MgZn2-type HfAl<sub>2</sub> was studied in DFT (r2SCAN), where its E<sub>form</sub> equals -0.51 eV per atom. NaCl-type SrS was studied in vdW-DF-cx, where its E<sub>form</sub> equals -2.28 eV per atom. When SrS (Fm-3m) is measured, the formation enthalpy is -452.7 kJ/mol (cubic, 298 K). Within PBE+D3, beta-Ga<sub>2</sub>Se<sub>3</sub> [Cc, #9] is found to have an E<sub>form</sub> of -0.57 eV per atom. Measurements on Ga2Se3 (phase not stated) find a formation enthalpy of -406 kJ/mol. triclinic CuWO4 [P-1] was studied in revPBE (remark: it relaxed far from the starting structure), where its E<sub>form</sub> equals -1.46 eV per atom. As measured, CuWO4 (P-1) has a formation enthalpy of -1105 kJ/mol (298 K). zincblende AlP [F-43m, #216] was studied in DFT (r2SCAN), where its E<sub>form</sub> equals -0.75 eV per atom. Experiment gives it a formation enthalpy of -164.5 kJ/mol (298 K, relative to white phosphorus). Within PBE+D3, stannite Cu2ZnGeSe4 [I-42m] is found to have an E<sub>form</sub> of -0.30 eV per atom. Ruddlesden–Popper Sr<sub>3</sub>Ti<sub>2</sub>O<sub>7</sub> [I4/mmm, #139] was studied in r2SCAN+D4, where its E<sub>form</sub> equals -3.44 eV per atom. CsInCl3 [I4/m] was studied in LAK, where its E<sub>form</sub> equals -1.88 eV per atom. Within LAK, In<sub>4</sub>Te<sub>3</sub> [Pnnm, #58] (remark: it relaxed far from the starting structure) is found to have an E<sub>form</sub> of -0.46 eV per atom. Measurements on it find a formation enthalpy of -0.3487 eV/atom (powder, 298.15 K, bomb calorimetry of the reaction with Te to InTe). Within HSE06+D3, RuB2-type OsB<sub>2</sub> is found to have an E<sub>form</sub> of -0.28 eV per atom. Zr<sub>5</sub>Pb<sub>3</sub> [P6<sub>3</sub>/mcm, #193] was studied in PET-OMat (a learned potential that was trained on PBE), at its own relaxed structure and not DFT's, where its E<sub>form</sub> equals -0.26 eV per atom. When it is measured, the formation enthalpy is -404.8 kJ/mol (high-temperature direct synthesis calorimetry). Within DFT (PBE), Rb<sub>3</sub>Sb<sub>2</sub>Br<sub>9</sub> [P-3m1, #164] is found to have an E<sub>form</sub> of -1.16 eV per atom.